DFT results

DFT-PBE predicts that GaP [#166] (-0.8% equibiaxial strain in (10-10)) has a volume per atom of 21 Å³/atom. When unstrained GaP (F-43m) is measured, the volume is 20.24 Å³/atom (diffraction). DFT-PBE predicts that cubic YSn3 (same cell size and shape as YIn3) has a C44 of 33.50 GPa, a VRH Poisson's ratio of 0.364, an aggregate compressional wave velocity V_P of 3.658 km s⁻¹, a S-wave velocity of the polycrystalline material of 1.690 km s⁻¹ and a Debye temperature Θ_D from the average sound velocity of 193.4 K. When unstrained YSn3 (Pm-3m) is measured, the Debye temperature is 210 K (calorimetric).